Calculated properties

Task: estimate the DFT (r2SCAN) result for SrCaSn (Pnma).
Answer: mass density 3.90 g/cc, ΔE vs. competing phases -36 meV per atom and cohesive energy 3.19 eV/atom

Q: What does DFT (r2SCAN) give for hexagonal RhSmSn (P-62m, No. 189)?
A: The bulk modulus K is 112 GPa.

Q: What does r2SCAN+rVV10 give for monoclinic LiHC2O2 (P21/c, No. 14)?
A: The average volume per atom is 11.1 Å3/atom.

Q: What does DFT (r2SCAN) give for cubic Si3Y4(3 3 2) surface (I-43d, No. 220)?
A: The E_surf is 1.41 J m⁻².

Task: estimate the DFT (r2SCAN) result for rhombohedral Ag2GeO6Te(0001) surface (R3, No. 146).
Answer: E_surf 0.45 J m⁻²

Q: What does DFT (r2SCAN) give for FeB-type CuY (Pnma, No. 62)?
A: The computed VBM–CBM gap is 0.00 eV.
Experimentally, CuY (B2 (CsCl type), Pm-3m) has a band gap of 0 eV (a metal, no gap).

Q: What does DFT (r2SCAN) give for orthorhombic CaF5Sb (Pbcm, No. 57)?
A: The mass density is 4.41 g/cc, the ΔE vs. competing phases is 12 meV per atom and the cohesive energy is 4.51 eV/atom.

Task: estimate the diffusion Monte Carlo on cohesion (with LDA's fixed nodes) result for tetragonal Ba2OTe (P4/nmm, No. 129).
Answer: diffusion Monte Carlo cohesive energy 4.79 eV/atom

Q: What does DFT (r2SCAN) give for NiPdGe2 (P21/m)?
A: The magnetic moment is 0.00 μ_B/atom.

Task: estimate the r2SCAN+rVV10 result for triclinic CaSb2Te4 (P-1, No. 2).
Answer: magnetic moment 0.00 μ_B/atom

Q: What does DFT (r2SCAN) give for monoclinic Ga2S3 (Cc)?
A: The average volume per atom is 22.0 Å3/atom.
As measured, it has a volume of 21.34 Å³/atom (294 K, diffraction).

Q: What does DFT (r2SCAN) give for orthorhombic CdSSe4Zn4(1 5 2) surface (Imm2, No. 44)?
A: The E_surf is 0.43 J m⁻².

Task: estimate the DFT (r2SCAN) result for Nd2Al3Si (Pmm2).
Answer: average volume per atom 22.9 Å3/atom

Task: estimate the SCAN result for trigonal CaO6SiTe (P312, No. 149).
Answer: enthalpy of formation -2.33 eV/atom

Q: What does DFT (r2SCAN) give for orthorhombic La3SiSn(2 2 1) surface (Cmmm, No. 65)?
A: The E_surf is 0.87 J m⁻².

Q: What does optB86b-vdW give for monoclinic Se3Sn (P21/m, No. 11)?
A: The mass density is 5.36 g/cc, the ΔE vs. competing phases is 85 meV per atom and the DOS at the Fermi level is 0.09 per eV per atom.

Task: estimate the r2SCAN+DMFT at 600 K result for triclinic CuV2O6 (copper metavanadate) (P-1, No. 2).
Answer: DMFT magnetic-ion character of the band-edge states (lesser of the two edge values, 0 if there is no gap or a broad band defines it) 21 %

Task: estimate the DFT (r2SCAN) result for orthorhombic Br2HSc (Immm, No. 71).
Answer: average volume per atom 25.0 Å3/atom

Q: What does diffusion Monte Carlo on cohesion (with LDA's fixed nodes) give for SiNF (Pmn21)?
A: The diffusion Monte Carlo cohesive energy is 5.65 eV/atom.

Q: What does r2SCAN+rVV10 give for tetragonal CdLa8Sn5 (I-4, No. 82)?
A: The enthalpy of formation is -0.80 eV/atom.

Task: estimate the DFT (r2SCAN) result for MAX-phase CGeV2(10-10) surface.
Answer: E_surf 1.86 J m⁻²

Q: What does DD-RSH-CAM give for orthorhombic magnesium silicon nitride?
A: The computed DD-RSH-CAM minimum direct gap minus fundamental gap is 0.46 eV.

Task: estimate the DFT (r2SCAN) result for cubic As12Co4Li (Im-3, No. 204) (remark: the magnetic order is undecided).
Answer: maximum local moment m_max 0.16 Bohr magnetons, volume magnetization μ0M 0.027 T, magnitude of the spin polarisation of the Fermi-level density of states 29 % and energy gain of the FM state over the most stable alternative spin configuration 1 meV per magnetic atom

Q: What does DFT (r2SCAN) give for orthorhombic GaGe3Ni2 (C2221, No. 20)?
A: The mass density is 7.73 g/cc, the ΔE vs. competing phases is 52 meV per atom, the cohesive energy is 4.15 eV/atom and the DOS at the Fermi level is 0.23 per eV per atom.